Simulation summary

Within DFT (PBE), HfWVIrO₈ in Pmmm (remark: doubtful: it includes the strain energy of another functional's geometry) is found to have an E_f of -2.02 eV atom⁻¹. The (010) surface of HfZrO4 in P21/m (7.2 Å film) was studied in DFT (PBE), where its surface energy σ equals 0.92 J m⁻². Within DFT (LDA), a 2D sheet of MgSiTe₃ in R3m (1 layer) (remark: doubtful) is found to have an E_vac − E_F of 5.08 eV. Within r2SCAN+D3(BJ), ordered InSe₀.₇₅S₀.₂₅ in P3m1 is found to have a length of lattice vector a of 3.984 Å and a unit cell dimension c of 16.79 Å. Within DFT (PBE), a (11-20) film of TiCu (about 8 Å thick, with Al for the outermost Ti) is found to have a mean nearest-neighbour distance of 2.493 Å, a distance between the outermost atomic planes of 6.880 Å and a minimum distance d_min from a substitution site to any atom in the rest of the slab of 2.617 Å. A 2D sheet of orthorhombic GeSe (1 layer) was studied in DFT (PBE), where its EA equals 3.35 eV. As measured, GeSe (Pnma) has an electron affinity of 4.27 eV (ionisation energy less the band gap). Within DFT (LDA), a Ba dopant on a Rb site (site 1 of 2) in Rb₂CaSnCl₆ in R3 (1 in 6) is found to have a net spin magnetic moment per cell of 1 μ_B and a largest atomic spin magnetic moment of 0.256 μ_B. Within PBE0@PBE, a slab cut parallel to the (110) plane of ordered Mg₀.₅Zn₀.₅O (about 8 Å thick ({100} on the underlying cubic axes), with Ge for the outermost Zn) is found to have an EA of 1.78 eV.